A Hf-on-Ta substitution in TaNbSi3C5 (P3m1) (substitution level 1/4) was studied in OFR2, where its density of states N(E) averaged over approximately EF ± 0.4 eV equals 0.309 states/eV per atom.
Pd8Au2Te (C2/m) was studied in PBEsol, where its density of states N(E) averaged over approximately EF ± 0.4 eV equals 0.910 states/eV per atom.
Ca3YZr2N6 (C2/m) was studied in LDA, where its density of states N(E) averaged over approximately EF ± 0.4 eV equals 0.561 states/eV per atom.
Within HSE06, a neutral Ba vacancy (9-fold site) in Ba3Sc2O7 (I4/mmm) (60-atom cell) (remark: doubtful: a missing or small moment may come from starting with too little spin, or none) is found to have a density of states N(E) averaged over approximately EF ± 0.4 eV of 0.761 states/eV per atom.
Within OFR2, SrCr2As2 (I4/mmm) (remark: not the ground state) is found to have a density of states N(E) averaged over approximately EF ± 0.4 eV of 0.625 states/eV per atom, a spin polarization around the Fermi energy of -16.46 % and a maximum site-projected spin moment of 2.649 μB. When it is measured, the ordered moment is 1.9 μB (polycrystal, for Cr, 12 K, neutron powder diffraction).
C15 TiCr2 was studied in MS1, where its density of states N(E) averaged over approximately EF ± 0.4 eV equals 0.625 states/eV per atom.
Within N12, a W-on-Ta substitution (site 2 of 2) in Ta4VMoC4 (P-1) (substitution level 1/12) (remark: doubtful: the cells may differ in a second way, such as a distortion that only some of them made, so their differences needn't come from the stated change) is found to have a density of states N(E) averaged over approximately EF ± 0.4 eV of 0.566 states/eV per atom.
Within vdW-DF3-opt2, a Bi-on-W substitution in ω-WB2 (substitution level 1/16) is found to have a density of states N(E) averaged over approximately EF ± 0.4 eV of 0.285 states/eV per atom.